Computed values

compound & symmetry & case & method & remark & theoretical lowest direct bandgap [eV] & lab value \\
\hline
enargite-type Cu₃PS₄ & - & (001) plane strained biaxially by -0.8% & PBEsol+D3(BJ) & - & 1.196 & - \\
F1 K1 O2 Se1 & P2₁/m & - & GW (G₀W₀@r2SCAN) & - & 7.143 & - \\
Lu1 Na1 S2 & R3̄m & - & HSE06 hybrid DFT & - & 4.306 & - \\
B1 In3 N4 & P4̄3m & external pressure of 3 GPa & HSE06 hybrid DFT & - & 1.471 & - \\
O6 Pb3 Sn1 & R3̄ & external pressure of 1.5 GPa & HSE06 hybrid DFT & - & 2.666 & - \\
Mg1 Sc2 Te4 & R3̄m & - & BEEF-vdW & - & 1.510 & - \\
8H-SiC & P63mc & - & HSE12s & - & 3.912 & SiC (3C, F-43m): smallest direct gap 6.0 eV (298 K) \\
Au1 Ga1 Mg2 Se4 & I4̄2m & external pressure of 6 GPa & HSE06 hybrid DFT & - & 2.204 & - \\
Ge1 K1 Mg3 P4 Rb1 & P2 & +2.4% axial strain along [001] at fixed cross-section & optB88-vdW & - & 1.190 & - \\
Pb1 Se4 Zn3 & P4̄3m & fixed PbZn₃S₄ cell & HISS+SOC & - & 1.872 & - \\
Ag2 Lu2 O5 Se2 Sr3 & I4/mmm & fixed Sr₃Sc₂Ag₂O₅Se₂ cell & TASK & - & 2.407 & - \\
SiSn & Imm2 & -4.5% uniaxial strain along [001], other dimensions held & mBJ+SOC & - & 0.168 & - \\
As2 Cs1 K2 Rb3 & P3m1 & +2% axial strain along [0001] at fixed cross-section & HSE06 hybrid DFT & - & 0.616 & - \\
S1 Se1 W1 & R3m & - & GFN1-xTB (tight binding) & doubtful: it relaxed to a cell whose proportions differ from the given one's by over 8% & 2.140 & S1 Se1 W1 (alloy, P63/mmc): optical gap 1.77 eV (1 layer, micro-photoluminescence peak) \\
Al1 Ga2 N5 Sc2 & R3m & external pressure of 3 GPa & r2SCAN meta-GGA & - & 1.798 & - \\
LaTeF & P63/mmc & on the lattice of LaSeF & rSCAN & - & 1.080 & - \\